Computed values

Q: What does GGA-PBEsol give for Co2Ni3Cu [P4/mmm]?
A: The volume is 10.5 Å³/atom.

Task: estimate the GGA-PBEsol result for OsRuFe2P8 [C2/m] (-1% uniaxial strain along [001]).
Answer: volume 13.3 Å³/atom

Task: estimate the r²SCAN-L result for Hf2GaN [P63/mmc].
Answer: volume 15.4 Å³/atom

Experiment gives AgIn2 (I4/mcm) a volume of 22.17 Å³/atom (diffraction).
Task: estimate the r²SCAN-L result for phi-AgIn2 [I4/mcm].
Answer: volume 23.1 Å³/atom

Task: estimate the HSE06 result for PdS2F [C2221].
Answer: volume 16.5 Å³/atom

Q: What does HSE06 give for TiNb5 [Cmmm]?
A: The volume is 17.7 Å³/atom.

Task: estimate the GGA-PBEsol result for V4GeSn3 [P-43m] (remark: not the ground state).
Answer: volume 25.9 Å³/atom

Task: estimate the r²SCAN result for La4O4TeS [Cmmm] (-0.8% (100) biaxial strain).
Answer: volume 21.0 Å³/atom